Simulation summary

According to Stillinger-Weber (force field), CdZnS2 (space group R3m) (-0.5% biaxial strain parallel to (10-10)) (remark: without LO-TO splitting) has a top optical phonon of 453 cm⁻¹.

According to r²SCAN, Sc2AlN3 (space group P-3m1) (remark: without LO-TO splitting) has a top optical phonon of 720 cm⁻¹.

At the GGA-PBEsol level, wurtzite GaN (space group P63mc) (+2.4% uniaxial strain along [1-100]) (remark: without LO-TO splitting) shows a top optical phonon of 670 cm⁻¹. Experiment gives unstrained GaN (P63mc) a highest zone-centre phonon of 692 cm⁻¹ (300 K, inelastic x-ray scattering).

At the r²SCAN level, Mg2SSe (space group P4/mmm) (+1.5% uniaxial strain along [110], other dimensions held) (remark: without LO-TO splitting) shows a top optical phonon of 260 cm⁻¹.

At the r²SCAN level, CdPbSSe (space group P3m1) (remark: without LO-TO splitting) shows a top optical phonon of 267 cm⁻¹.

According to MEAM (force field), titanium nitride (-2.4% [111] uniaxial strain) (remark: without LO-TO splitting) has a top optical phonon of 486 cm⁻¹.

According to MACE-MPA-0 (machine-learned potential), ZnSnSb2 (space group I-42d) (remark: without LO-TO splitting) has a top optical phonon of 186 cm⁻¹.

At the SevenNet-l3i5 (machine-learned potential) level, a sheet of InOCl (+1.2% biaxial strain in its plane) (remark: without LO-TO splitting) shows a top optical phonon of 544 cm⁻¹.

At the MACE-MPA-0 (machine-learned potential) level, BaPbHf2O6 (space group P4/mmm) (-4.5% biaxial strain in the (001) plane, other dimensions held) (remark: without LO-TO splitting) shows a top optical phonon of 752 cm⁻¹.

At the rev-vdW-DF2 level, 1T-NbSe2 (space group P-3m1) (-1% biaxial strain in the (0001) plane) (remark: without LO-TO splitting) shows a top optical phonon of 305 cm⁻¹.

At the GGA-PBEsol level, Zn4SSe2Te (space group P3m1) (remark: without LO-TO splitting) shows a top optical phonon of 315 cm⁻¹.

At the PET-OMat-S (machine-learned potential) level, Li2Zn4PtNi (space group R-3m) (remark: without LO-TO splitting) shows a top optical phonon of 386 cm⁻¹.

According to MACE-MPA-0 (machine-learned potential), layered lithium niobite (+1% biaxial strain parallel to (0001)) (remark: without LO-TO splitting) has a top optical phonon of 521 cm⁻¹.

According to PET-MAD-S 1.6 (machine-learned potential), PdAg3Cu2Sn2 (space group Pm) (remark: without LO-TO splitting) has a top optical phonon of 180 cm⁻¹.

According to MACE-MPA-0 (machine-learned potential), In3Cu5O4 (space group Pm) (remark: without LO-TO splitting) has a top optical phonon of 607 cm⁻¹.

According to MACE-MPA-0 (machine-learned potential), TiW2Si2C5 (space group R3m) (remark: without LO-TO splitting) has a top optical phonon of 706 cm⁻¹.